{"formula": "tetragonal V64C15S", "sg": "No. 119", "case": "nonmagnetic calculation", "xc": "r2SCAN", "cell volume per atom [A^3/atom]": 12}
{"formula": "Fe5CoGa2", "sg": "P-4m2", "xc": "r2SCAN", "cell volume per atom [A^3/atom]": 12}
{"formula": "monoclinic lithium protactinium selenide (Li3PaSe4)", "sg": "No. 13", "xc": "r2SCAN", "cell volume per atom [A^3/atom]": 22}
{"formula": "monoclinic titanium oxide (Ti10O13)", "sg": "No. 12", "xc": "r2SCAN", "cell volume per atom [A^3/atom]": 10}
{"formula": "monoclinic TbZrO3Cl", "sg": "No. 12", "xc": "r2SCAN", "cell volume per atom [A^3/atom]": 17}
{"formula": "Rb2Ca(CO3)2", "sg": "R-3m", "xc": "r2SCAN", "cell volume per atom [A^3/atom]": 15}
{"formula": "Sc17B36Sb", "sg": "R-3m", "xc": "r2SCAN", "cell volume per atom [A^3/atom]": 10}
{"formula": "Cu2InBSe4", "sg": "C2", "case": "no spin", "xc": "r2SCAN", "cell volume per atom [A^3/atom]": 20}
{"formula": "rhombohedral As8Te3", "sg": "No. 166", "xc": "r2SCAN+D4", "cell volume per atom [A^3/atom]": 25}
{"formula": "Ba6Ag5", "sg": "Immm", "xc": "revTPSS", "cell volume per atom [A^3/atom]": 36}
{"formula": "orthorhombic potassium sodium iron oxide (KNa2FeO3)", "sg": "No. 62", "xc": "r2SCAN+U", "cell volume per atom [A^3/atom]": 15, "experimental value": "volume 14.69 Å³/atom (diffraction)"}
{"formula": "orthorhombic nickel palladium telluride (NiPd2Te2)", "sg": "No. 72", "xc": "r2SCAN+rVV10", "cell volume per atom [A^3/atom]": 18}